1. orthorhombic Sn$_{4}$Pt(110) (space group #68), 8.4 Å thin film: WC computed E$_{g}$ 0.00 eV; vs observed: bulk Sn4Pt (orthorhombic Sn4Pt type, Ccce): band gap = 0 eV (metallic, no gap)
2. rhombohedral CoFeSc$_{2}$O$_{6}$ (space group #146): HSE06 computed E$_{g}$ 3.65 eV
3. Ru, (10$\bar{1}$0)-oriented film, roughly 9 Å in thickness, outermost Ru sites occupied by Mo: PBE computed E$_{g}$ 0.00 eV
4. rhombohedral AgP$_{2}$BiSe$_{6}$ (space group #148), 2D sheet, 4L: HSE06@PBE computed E$_{g}$ 2.03 eV; vs observed: AgP2BiSe6 (R-3): band gap = 1.6 eV (an indirect gap, at 20 K, by optical transmission, on a thin flake)
5. rhombohedral IrRuSi$_{4}$(11$\bar{2}$0) (space group #166), 4.0 Å thin film: PBE computed E$_{g}$ 0.00 eV
6. monoclinic ZrSe$_{2}$ (space group #14): PBE computed E$_{g}$ 0.30 eV; vs observed: ZrSe2 (P-3m1): band gap = 1.12 eV (single crystal, optical absorption)
7. cubic BAs (space group #216): PBE0@PBE computed E$_{g}$ 2.49 eV; vs observed: band gap = 1.82 eV (cubic (zinc blende), single crystal, 300 K, UV-visible absorption)
8. ThCr2Si2-type Co$_{2}$SrP$_{2}$(101) (space group #139), 10.6 Å thin film: LDA computed E$_{g}$ 0.00 eV
9. zinc-blende AlAs (space group F-43m): LAK computed E$_{g}$ 2.19 eV; vs observed: band gap = 2.16 eV (cubic, indirect)
10. orthorhombic ordered Ge$_{0.5}$Sn$_{0.5}$O$_{2}$(010) (space group #65), 6.6 Å thin film: GLLB-SC computed E$_{g}$ 3.42 eV
11. monoclinic Be$_{2}$Na$_{2}$O$_{3}$(001) (space group #14), 12.3 Å thin film: HSE06@PBE computed E$_{g}$ 4.59 eV
12. trigonal Cd$_{2}$ZnSe$_{2}$Te(11$\bar{2}$0) (space group #156), 8.8 Å thin film: PBE computed E$_{g}$ 1.39 eV